* Ga2AlAs2Sb [I-4m2]: PBEsol+D3(BJ) volume 24.4 A^3/atom
* In [Fm-3m]: LDA volume 24.5 A^3/atom [measured: In (I4/mmm): volume = 26.14 Å³/atom (diffraction)]
* In2PAs [P3m1], ε_[0001] = -1%, uniaxial: LDA volume 26.1 A^3/atom
* CuAu-I ordered InGaAs2 [P-4m2]: vdW-DF2 volume 29.4 A^3/atom
* MgMn2Se4 [Fd-3m], ISPIN = 1: LDA volume 19.0 A^3/atom
* CoNi4Si10 [Immm]: MACE-MPA-0 (machine-learned potential) volume 13.3 A^3/atom
* HfGeSi [Fdd2]: PET-MAD-S 1.6 (machine-learned potential) volume 16.9 A^3/atom
* YLuO3 [P3m1], ε_[0001] = +0.8%, uniaxial: MACE-MPA-0 (machine-learned potential) volume 13.3 A^3/atom